Calculated properties

[GGA-PBEsol] InGaAlSb3 [Cm], (010) surface, 13.3 Å film: E_vac − E_VBM = 4.62 eV
[GGA-PBE] trigonal Zn2SeTe [P3m1]: lattice constant a = 4.210 angstrom, unit-cell parameter c = 6.913 angstrom, ρ_calc = 5.280 g/cc, average nearest-neighbor distance = 2.535 angstrom, average distance from Se to its 4 nearest neighbors = 2.531 angstrom
[HSE] β-indium monoselenide, freestanding sheet, 3 ML: calculated E_gap = 1.58 eV [expt.: bulk InSe (P63/mmc): band gap = 1.34 eV (single crystal, 17 K, optical absorption edge)]
[GGA-PBE] Ge3Si3P4As2, S substituting for As (next to 2 Ge and 1 Si) in a sheet, 25% S: calculated largest Eg near the Fermi energy = 1.322 eV, calculated energy gap between occupied and unoccupied states = 0.000 eV
[r²SCAN] rhombohedral ZnMgO2 [R-3m], Zn-site Al, on 1 of 8 sublattice sites: lattice constant a = 3.004 angstrom, average distance from the impurity site to the 6 nearest atoms = 1.967 angstrom, volumetric strain based on volume per atom = 0.770 %
[RPBE] Heusler SnMnNi2, (110)-oriented surface, 8.6 Å thick film: density of states N(E) averaged over approximately EF ± 0.2 eV = 0.643 states/eV per atom, spin polarization around the Fermi energy = -29.23 %, highest spin magnetic moment among all atomic sites = 4.117 μ_B
[GGA-PBEsol] IrMn3, (0001)-oriented slab, thickness of about 8 Å, with substitution of the outermost Mn by Mg: density of states N(E) averaged over approximately EF ± 0.2 eV = 0.989 states/eV per atom
[PW91] tetragonal BiAgK2Sb2 [P-4m2], neutral missing Sb atom, 24-site supercell, all Δμ = 0 relative to the elemental phases (remark: doubtful: it includes the strain energy of another functional's geometry): E_form = 0.74 eV